{"formula": "HfZrO4", "sg": "P2_1/m", "case": "neutral point defect V_O (site 2 of 4), 24-atom cell, from the pure elements", "xc": "DFT (PBE)", "E_f [eV]": 6.02}
{"formula": "β-Si3N4", "sg": "P6_3/m", "case": "point defect Sb_Si, 1 in 12", "xc": "DFT (PBE)", "remark": "doubtful", "total spin moment per cell [Bohr magnetons]": 0.500, "maximum local spin moment [Bohr magnetons]": 0.089}
{"formula": "RhCo(11-20) surface", "sg": "R-3m", "case": "7.8 Å film", "xc": "DFT (PBE)", "net spin moment [μ_B/atom]": 1.20}
{"formula": "half-Heusler ZrPdSn", "measured": "volume 21.05 Å³/atom (diffraction)", "xc": "PW91", "V/N [Å3/atom]": 21.8}